First-principles data

Formula; Symmetry; Case; Method; Result; observed
α-CV2; -; at 10 GPa; MACE-MPA-0 (machine-learned potential); volume per atom 10.6 Å^3/atom; CV2 (Pbcn) at ambient pressure: volume 10.99 Å³/atom (diffraction)
F2 O1 Sn2; P42/nmc, tetragonal; -; r2SCAN; harmonic average of the effective mass of holes over crystal directions 1.306 m0; -